r2SCAN's bands fitted to HSE06's (with spin-orbit coupling) run on Lu2SeS2 (Immm) finished: energy gap Eg of the band structure used, at the HSE06+SOC level = 2.42 eV
Ziman's formula (on r2SCAN's electron-phonon coupling, with PBEsol's spin-orbit correction) run on body-centered cubic tantalum finished: relative increase in electron-phonon resistivity with temperature at 300 K in r²SCAN (spin-orbit correction included, if any) = 0.349 % per K
r2SCAN+rVV10, harmonic run on CuAu2SbTe4 (I-42m), element: Te finished: 1D u_rms(Te) at 298 K (r2SCAN) = 0.143 angstrom
r2SCAN run on yttrium oxyselenide (P-3m1), (01-11) face finished: specific surface energy = 0.70 J/m²
PET-OMATPES, in a cluster expansion on structures that the potential relaxed and DFT didn't run on V6Mo5Rh (Immm), pair: Mo V finished: order–disorder temperature TOD from a cluster expansion (CE) of ML-potential energies = 1150 K, proportion of antisites at 1000 K predicted by a cluster expansion of machine learning interatomic potential energies = 16.9 %, cluster-expansion ordering energy based on a machine-learned interatomic potential = 64 meV/atom
r2SCAN run on LaPdSiH (Imm2), spin polarization neglected finished: ΔHf = -0.79 eV atom⁻¹
r2SCAN+rVV10 run on SrIn2Se4 (Fddd) finished: r2SCAN phonon thermal conductivity in the a direction at 300 K from Boltzmann transport theory = 1.71 W/(m K), κL along b at 300 K (r2SCAN, phonon BTE) = 1.07 W/(m K), c-axis κ_lat at 300 K from first-principles Boltzmann transport (r²SCAN) = 1.21 W/(m K), Λ at κ_cum/κL = 0.5 (r2SCAN phonon BTE, 300 K) = 47.7 nm, κL (avg., isotopically pure, 300 K, r2SCAN-BTE) = 1.33 W/(m K), 4-phonon to total scattering rate ratio for heat-carrying modes (phonon BTE, r2SCAN, 300 K) = 6.1 %
r2SCAN, for one domain at 0 K run on chalcopyrite BeSnAs2 finished: abs(d33) = 0.0 pC/N
r2SCAN+rVV10 run on Co3Ni13 (Im-3m) finished: ρ_calc = 9.33 g/cm³, formation energy with respect to competing phases = 20 meV/atom, E_coh per atom = 4.92 eV atom⁻¹, total density of states (TDOS) at EF = 1.19 per eV per atom
r2SCAN run on LaIr2Al2 (P4/nmm), (201) face finished: specific surface energy = 1.65 J/m²
r2SCAN+rVV10, with independent particles run on In2BiSb (I-42d) finished: thin-film extinction coefficient (k) at λ = 193 nm = 1.97, film refractive index at 193 nm = 0.74, thickness giving an optical density (OD) of 3 at a wavelength of 193 nm = 59 nm
r2SCAN run on YCrTeO6 (P-31c) finished: ΔHf = -2.35 eV atom⁻¹
derived from AMSET without the carriers' screening of phonons (r2SCAN's bands fitted to HSE06's, with spin-orbit coupling), and from the phonons' Boltzmann equation (r2SCAN) run on Mg2PN3 (Cmc21) finished: maximum p-type thermoelectric figure of merit at 600 K (κL scaled from 300 K) = 0.0241
Boltzmann equation in r2SCAN+D4, with Hf's mass set to 60 run on 1T-hafnium disulfide, temperature: 300, mass of: Hf, mass: 60.0 finished: κl,avg (300 K, BTE, r2SCAN, mass of one element modified) = 17.02 W/(m K), phonon thermal conductivity κph in the highest-κ direction at 300 K, from the Boltzmann equation with r2SCAN and a modified mass for one element = 24.24 W/(m K), κ_lat along the lowest-conductivity axis (T = 300 K, BTE, r²SCAN, mass of one atomic species changed) = 2.57 W/(m K), r2SCAN-BTE phonon thermal conductivity anisotropy factor (highest/lowest direction) at 300 K after changing the atomic mass of one element = 9.45, direction-averaged κL at 300 K without isotope scattering (r2SCAN phonon BTE, modified atomic mass for one element) = 17.10 W/(m K), average phonon linewidth-to-frequency ratio at 300 K from the r2SCAN Boltzmann transport equation with the mass of one element modified = 1.90 %
r2SCAN run on PbSc2S4 (Pnma) finished: atomic volume = 21.7 A^3/atom [observed: volume 21.40 Å³/atom (diffraction)]
Boltzmann equation in r2SCAN, with Sr's mass set to 300 run on strontium thioaluminate (Cccm), temperature: 300, grain: 20, mass of: Sr, mass: 300.0 finished: κl,avg (300 K, BTE, r2SCAN, mass of one element modified) = 4.11 W/(m K), phonon thermal conductivity κph in the highest-κ direction at 300 K, from the Boltzmann equation with r2SCAN and a modified mass for one element = 8.44 W/(m K), κ_lat along the lowest-conductivity axis (T = 300 K, BTE, r²SCAN, mass of one atomic species changed) = 1.95 W/(m K), r2SCAN-BTE phonon thermal conductivity anisotropy factor (highest/lowest direction) at 300 K after changing the atomic mass of one element = 4.33, direction-averaged κL at 300 K without isotope scattering (r2SCAN phonon BTE, modified atomic mass for one element) = 4.16 W/(m K), average phonon linewidth-to-frequency ratio at 300 K from the r2SCAN Boltzmann transport equation with the mass of one element modified = 1.70 %